DFT results

(0 0 1)-oriented diamond cubic Si surface, 6.8 Å film with H-terminated surfaces by HSE06 → computed minimum direct band gap 2.407 eV [expt.: bulk Si (diamond, Fd-3m): smallest direct gap = 3.35 eV (0 K, at zone centre)]
AlGa5As6 (Cm) by r2SCAN → computed minimum direct band gap 0.838 eV
(1 0 0)-oriented BaZnAsF surface (P4/nmm), 4.2-Å-thick slab by HSE06@PBE → computed minimum direct band gap 1.746 eV
(11-20)-oriented ordered AlP0.4As0.6 surface (R3m), 4.0-Å-thick slab by PBEsol → computed minimum direct band gap 2.117 eV
Ga2TeSe (P3m1), sheet, 1 layer by PBE0@PBE → computed minimum direct band gap 2.597 eV [expt.: GaTe0.5Se0.5 (alloy, monoclinic, C2/m): band gap = 1.8 eV (nanostructure, photoluminescence)]
(11-20)-oriented ordered AgCl0.5Br0.5 surface (R-3m), 7.9-Å-thick slab by PBE → computed minimum direct band gap 1.045 eV
(11-20)-oriented Al3P2As surface (P3m1), 9.8-Å-thick slab by HSE06@PBE → computed minimum direct band gap 1.738 eV
(1 1 0)-oriented tetragonal LiBO2 surface, 6.0-Å-thick slab by PBEsol+D3 → computed minimum direct band gap 5.908 eV [expt.: bulk LiBO2 (P21/c): optical gap = 7.56 eV (vacuum-UV transmission cutoff)]
(11-20)-oriented CaFCl surface (P63/mmc), 3.9-Å-thick slab by r²SCAN+rVV10 → computed minimum direct band gap 6.176 eV
Si3Ge2Sn (Imm2), (100) surface, 6.0 Å film, hydrogen-capped by LDA → computed minimum direct band gap 1.064 eV
(1 1 0)-oriented ZrNF surface (F-43m), 3.6-Å-thick slab by AM05 → computed minimum direct band gap 3.639 eV
(11-20)-oriented MgCd2PAs surface (P3m1), 4.2-Å-thick slab by PBEsol → computed minimum direct band gap 0.946 eV